Simulation summary

Crystal & Symmetry & System & experimental value & Theory & Remark & Result \\
\hline
VPt$_{8}$ & - & slab model of the (110) surface, film thickness ~12 Å & - & PBEsol+DMFT & - & largest paramagnetic-state d-shell local moment at long times 0.250 μ_B; maximum instantaneous local moment of a d shell 1.855 μ_B; QP mass enhancement 1.045 \\
RhZn8 & I4/mmm & (100) surface, 8.2 Å film & - & r2SCAN & doubtful & average DOS within approximately ±0.2 eV of the Fermi level 0.310 states/eV per atom \\
BaSrMg$_{4}$Ti$_{4}$O$_{14}$ & Cm & - & - & r2SCAN & doubtful & m$_{e}$* 1.26 mₑ \\
Cr$_{3}$C & Pnma & (001) slab, 11.2 Å thick layer & - & r²SCAN+rVV10 & - & theoretical band-gap energy 0.00 eV \\
TaNb2Si2 & P4/mbm & (100) surface, 10.0 Å film & - & PBEsol & - & specific surface energy 2.72 J m-2 \\
NiCu2Al2 & R3m & Sn substituting for Al (next to 6 Al and 6 Cu), 1 in 14 & - & r²SCAN-L & doubtful: it includes the strain energy of another functional's geometry & substitution energy E$_{sub}$ 1.47 eV \\
In6AsSb5 & P4mm & Pb substituting for In (next to 2 In and 8 Sb), 1 in 12 & - & LDA & - & average DOS within approximately ±0.4 eV of the Fermi level 0.400 states/eV per atom \\
Fr2Na3I5 & C2/m & Ag substituting for Na (6-fold site), 1 in 9 & - & PBEsol & - & theoretical largest gap near E$_{F}$ 2.580 eV; theoretical HOMO-LUMO energy gap ΔE$_{HL}$ 2.580 eV \\
PtCuAl4 & C2/m & (100) surface, 6.7 Å film & - & PBEsol & - & average DOS within approximately ±0.2 eV of the Fermi level 0.621 states/eV per atom \\
TaIr$_{4}$Al$_{5}$ & P4/mmm & In substitutional on Al (site 2 of 3), sublattice concentration 1/20 & - & PET-OMat-S (machine-learned potential) & - & substitution energy E$_{sub}$ 1.78 eV \\
In3AlP2Sb2 & Pm & Se substituting for P (next to 1 Al and 3 In), 1 in 8 & - & LDA & doubtful: it includes the strain energy of another functional's geometry & substitution energy E$_{sub}$ 0.20 eV \\
Ga2AlNP2 & I-4m2 & (100) surface, 7.3 Å film & - & PBEsol & - & specific surface energy 0.85 J m-2 \\
HgZn$_{2}$Te$_{3}$ & Cc & (010) slab, 6.6 Å thick layer & - & PBEsol & - & specific surface energy 0.27 J m-2 \\
BaYMn$_{4}$P$_{4}$ & P4/mmm & - & - & r2SCAN & - & unit-cell parameter a 3.760 Å; c lattice constant 11.79 Å \\
Ba4CaSn3O12 & Im-3m & - & - & PBEsol & - & average DOS within approximately ±0.4 eV of the Fermi level 0.721 states/eV per atom \\
YZr$_{11}$ & P6/mmm & neutral Zr vacancy (next to 12 Zr), 36-atom supercell, Zr-rich conditions & - & PBEsol & - & formation energy 1.13 eV \\
wolframite-type magnesium tungstate & P2/c & - & a = 4.686, b = 5.674, c = 4.927 Å (powder XRD, on the paper's own axes), density 6.89 g/cm³ & HSE06 & - & unit-cell parameter a 4.689 Å; cell parameter along the b axis 5.684 Å; c lattice constant 4.927 Å; ρ 6.882 g/cm³; average nearest-neighbor distance ⟨d$_{NN}$⟩ 1.872 Å; mean interatomic distance between magnesium and its 6 nearest neighbouring atoms 2.099 Å \\
LaIrO$_{5}$ & C2/c & - & - & r2SCAN & - & unit-cell parameter a 9.254 Å; cell parameter along the b axis 6.632 Å; c lattice constant 7.615 Å; lattice angle β of the conventional cell 114.1 degrees \\
MgScAu$_{2}$Si$_{2}$ & Amm2 & Ge substitutional on Si, sublattice concentration 1/8 & - & MACE-MPA-0 (machine-learned potential) & - & substitution energy E$_{sub}$ 0.05 eV \\
Mg9Si5 & P63/m & Mn substituting for Si (site 3 of 3), 1 in 10 & - & TM & - & average DOS within approximately ±0.4 eV of the Fermi level 0.318 states/eV per atom; degree of spin polarisation around E$_{F}$ -30.97 %; total spin moment per cell 4.105 μ_B; highest spin moment of any atom 3.742 μ_B \\
ScInZnSe$_{3}$ & P2$_{1}$/m & - & - & HSE06 & - & theoretical band-gap energy 1.54 eV \\
SnGeSi$_{4}$ & I$\bar{4}$m2 & Bi substitutional on Sn, sublattice concentration 1/5 & - & mBJ & - & theoretical largest gap near E$_{F}$ 0.845 eV; theoretical HOMO-LUMO energy gap ΔE$_{HL}$ 0.000 eV \\
WMo$_{2}$Se$_{3}$Te$_{3}$ & Cm & two-dimensional crystal, 2L & - & r²SCAN+D3(BJ) & doubtful & IP 4.76 eV \\
Y$_{2}$FeAl$_{5}$Ga & I4mm & - & - & PBEsol & - & ρ 4.556 g/cm³; average nearest-neighbor distance ⟨d$_{NN}$⟩ 2.510 Å; unit-cell parameter a 6.084 Å; c lattice constant 8.633 Å; mean interatomic distance between gallium and its 5 nearest neighbouring atoms 2.658 Å; mean interatomic distance between aluminum and its 5 nearest neighbouring atoms 2.680 Å \\
AuSb & P2$_{1}$/m & - & - & PBEsol & - & unit-cell parameter a 4.235 Å; cell parameter along the b axis 3.829 Å; c lattice constant 5.609 Å; ρ 12.11 g/cm³; average nearest-neighbor distance ⟨d$_{NN}$⟩ 2.810 Å; mean interatomic distance between antimony and its 6 nearest neighbouring atoms 2.881 Å \\
delafossite YCuO$_{2}$ & R$\bar{3}$m & Nb substitutional on Cu, 14.3% Nb substitution & undoped YCuO2 (phase not stated): optical gap 3.5 eV & DD-RSH-CAM & doubtful: the cells may differ in a second way, such as a distortion that only some of them made, so their differences needn't come from the stated change & theoretical largest gap near E$_{F}$ 1.868 eV; theoretical HOMO-LUMO energy gap ΔE$_{HL}$ 1.868 eV; highest spin moment of any atom 0.854 μ_B \\
Ba4AsBr5 & Immm & (100) surface, 7.3 Å film & - & r²SCAN+rVV10 & - & specific surface energy 0.58 J m-2 \\
K2NaCrF6 & Fm-3m & neutral F interstitial, 30-atom cell & - & r2SCAN & - & maximum host-atom displacement 1.068 Å \\
KSnF3 & R-3 & (10-11) surface, 10.7 Å film & - & HISS & - & theoretical band-gap energy 5.13 eV \\
BaHfAs2O8 & C2/m & - & - & MACE-MPA-0 (machine-learned potential) & - & average volume per atom 16.7 A^3/atom \\
CrIrCo$_{2}$ & Cmcm & (001) slab, 4.0 Å thick layer & - & r2SCAN & doubtful & magnetization M 0.28 Bohr magnetons per atom \\
InHS & P$\bar{1}$ & Sb substitutional on S, sublattice concentration 1/8 & - & HSE06+D3(BJ) & doubtful: it includes the strain energy of another functional's geometry & substitution energy E$_{sub}$ 2.89 eV \\